Simulation summary

With SevenNet-l3i5 (machine-learned potential), we obtain for Sb2Te3 (R-3c) (+1% uniaxial strain along [1-100]) an atomic volume of 38.0 Å^3/atom. Measurements on unstrained Sb2Te3 (R-3m) find a volume of 31.97 Å³/atom (302 K, diffraction). With DFT (PBEsol), we obtain for Pd$_7$GeSi$_6$ (P4/mmm) an atomic volume of 14.2 Å^3/atom. Calculations on Mn$_5$FePt$_2$Ni$_8$ (P$\bar{1}$) (-2% biaxial strain parallel to (001)) with SevenNet-l3i5 (machine-learned potential) yield an atomic volume of 11.9 Å^3/atom. Calculations on YFeCd$_5$ (P4/mmm) (+1.6% biaxial strain parallel to (110)) with MACE-MPA-0 (machine-learned potential) (remark: not the ground state) yield an atomic volume of 23.2 Å^3/atom. Calculations on Cu$_2$Ge$_2$SSe$_3$ (Cmmm) with DFT (r2SCAN) yield an atomic volume of 18.4 Å^3/atom. Calculations on Co$_3$Ge (Cmcm) (without spin polarization) with SOGGA11 yield an atomic volume of 11.8 Å^3/atom. With rVV10, we obtain for AgSb2F12 (P-1) (+0.8% biaxial strain in the (001) plane) an atomic volume of 14.6 Å^3/atom. Experiment gives unstrained AgSb2F12 (P-1) a volume of 14.65 Å³/atom (diffraction). With HSE12s, we obtain for ordered W$_{0.125}$Mo$_{0.875}$ (Fm$\bar{3}$m) an atomic volume of 15.6 Å^3/atom. With DFT (PBEsol), we obtain for NiZn2Al (P63/mmc) an atomic volume of 13.5 Å^3/atom. With DFT (PBEsol), we obtain for NbNi$_3$ (Pmmn) (ε_[100] = -3%, uniaxial) an atomic volume of 11.8 Å^3/atom. As measured, unstrained NbNi3 (Pmmn) has a volume of 12.32 Å³/atom (diffraction). Calculations on KScTe$_2$ (R$\bar{3}$m) with HSE12 yield an atomic volume of 32.4 Å^3/atom. With DFT (r2SCAN), we obtain for SnSeO5 (C2/c) (at 6 GPa) an atomic volume of 13.2 Å^3/atom. Calculations on ZrGe (Pnma) (pressure: 4 GPa) with DFT (PBEsol) yield an atomic volume of 17.8 Å^3/atom. Calculations on ZrMo$_2$SiC$_4$ (P3m1) with DFT (PBEsol) yield an atomic volume of 12.7 Å^3/atom. With PET-OMat-S (machine-learned potential), we obtain for Nb$_6$FeSn$_2$ (P$\bar{6}$2m) an atomic volume of 18.5 Å^3/atom. With r2SCAN+rVV10, we obtain for MnZn$_4$Cd$_2$ (I4/mmm) (remark: not the ground state) an atomic volume of 17.2 Å^3/atom. Calculations on CaIr2Sn7 (I4/mmm) with DFT (r2SCAN) yield an atomic volume of 23.4 Å^3/atom. With DFT (PBEsol), we obtain for Heusler MnFe$_2$Si an atomic volume of 10.5 Å^3/atom. Experiment gives it a volume of 10.92 Å³/atom (diffraction). With DFT (PBEsol), we obtain for V$_4$Co (Fmmm) (pressure: 12 GPa) an atomic volume of 11.7 Å^3/atom. Calculations on Ag$_7$In (Fmmm) with DFT (PBEsol) yield an atomic volume of 17.2 Å^3/atom. Calculations on CuTaVO6 (P-1) (P-1 order with 33% unlike pairs) with PET-OMat-S (machine-learned potential) (remark: not the ground state) yield an atomic volume of 12.2 Å^3/atom. With EAM (force field), we obtain for Co$_2$Al$_5$ (P6$_3$/mmc) (+1.6% biaxial strain parallel to (11$\bar{2}$0)) (remark: doubtful: the cells may differ in a second way, such as a distortion that only some of them made, so their differences needn't come from the stated change) an atomic volume of 13.5 Å^3/atom. Experimentally, unstrained Co2Al5 (P63/mmc) has a volume of 13.67 Å³/atom (diffraction). With MACE-MPA-0 (machine-learned potential), we obtain for BeCdZnSe$_3$ (Imm2) (ε_[010] = -1.2%, uniaxial) an atomic volume of 23.2 Å^3/atom. With rev-vdW-DF2, we obtain for SnAu$_2$Cl$_8$ (P$\bar{1}$) an atomic volume of 25.3 Å^3/atom.